DFT results

Compound; Symmetry; Case; Functional; Remark; Result; experiment
EuCu4Sn2; I4/mcm; -; PET-OMat-S (machine-learned potential); -; "elastic tensor component C44 29.39 GPa; Poisson's ratio (Hill) 0.351; longitudinal wave velocity of the polycrystalline aggregate 3.715 km/s; polycrystalline transverse sound velocity 1.778 km/s; θD^el 225.3 K"; -
Ba2SnGeO6; P4/mmm, No. 123; -; SOGGA; doubtful: it includes the strain energy of another functional's geometry; E_form -2.3 eV/atom; -
SnGe5SeTe5; Cm, No. 8; -1.5% uniaxial strain parallel to [001]; PBEsol; doubtful: the gap is so narrow that the bands may be inverted; harmonic mean of the directional hole effective masses 0.126 mₑ; -
Mg4Sc6HfZr; I4/mmm, No. 139; under biaxial strain of +1% in the (001) plane; HISS; -; computed bandgap 0.0 eV; -
Hf4Mn; Ibam; -; PBEsol; -; "DOS near EF (about ±0.2 eV) 1.175 states/eV per atom; degree of spin polarisation around EF -7.47 %; maximum local spin moment 0.765 Bohr magnetons"; -
VSi2; I4/mmm; -; MGGAC; -; computed bandgap 0.0 eV; VSi2 (P6222): band gap = 0 eV (a metal, no gap)
A15 Mo3Pt; Pm-3n; -; HSE06; -; computed bandgap 0.0 eV; band gap = 0 eV (A15, a metal, no gap)
LaLu2NbO7; Cmcm, No. 63; -; r2SCANh; -; computed bandgap 4.1 eV; -
RaCrS2; P4/nmm, No. 129; -; PBEsol; -; computed bandgap 0.0 eV; -
CsRbSn2O3; R-3m, No. 166; shear strain of +1.2% between the [1-100] and [0001] directions; HSE06; -; "computed minimum direct energy gap 1.829 eV; harmonic mean of the directional hole effective masses 0.272 mₑ; strain energy Es 0.151 meV/atom; shear stress σs 0.162 GPa"; -
PbTa7O9; P4/mmm, No. 123; -; HSE06; -; computed bandgap 0.0 eV; -
TaNbCo3Al3; P4mm, No. 99; -; r²SCAN; -; volume 14 Å³/atom; -
Ba4Ca2SnGeTe8; C2/m, No. 12; -; LDA; doubtful; me* 0.25 mₑ; -
LaTlS2; Imma, No. 74; -; HSE06; doubtful: it includes the strain energy of another functional's geometry; relative energy E_rel (reference: R-3m ordering) 129.8 meV/atom; -
KLaS2; R-3m; -; PBEsol; -; volume 28 Å³/atom; volume = 28.79 Å³/atom (300 K, diffraction)
Sc4PbAsTe2; P2/m, No. 10; -; PBEsol; -; volume 24 Å³/atom; -
Hf4InGa; Cmmm, No. 65; -; PET-MAD-S 1.6 (machine-learned potential); without LO-TO splitting; top zone-centre optical mode 182 cm^-1; -
MnRuFeAl; F-43m, No. 216; -; MACE-MPA-0 (machine-learned potential); "not the ground state; without LO-TO splitting"; top zone-centre optical mode 334 cm^-1; -
CaV7O12; Im-3, No. 204; -; PBEsol; -; volume 10 Å³/atom; -
wilkmanite (Ni3Se4); C2/m, No. 12; -; HSE06; -; DOS near EF (about ±0.2 eV) 0.390 states/eV per atom; -
Zn2HgTe3; P1, No. 1; +1.2% uniaxial strain parallel to [001]; HSE06; -; volume 28 Å³/atom; -
Cu5AuSn2; Amm2, No. 38; -2.25% biaxial strain in (001), no Poisson relaxation; r²SCAN; -; "DOS near EF (about ±0.2 eV) 0.238 states/eV per atom; strain energy Es 15.10 meV/atom; half-trace of the in-plane stress tensor (compression negative) -7.270 GPa"; -
Mo2CrRuN4; P3m1, No. 156; -; rMS-RPBEl; -; DOS near EF (about ±0.2 eV) 0.629 states/eV per atom; -
CrHfF6; I4/mmm; spins alternating (110) planes; SCAN+rVV10; -; maximum local spin moment 3.753 Bohr magnetons; -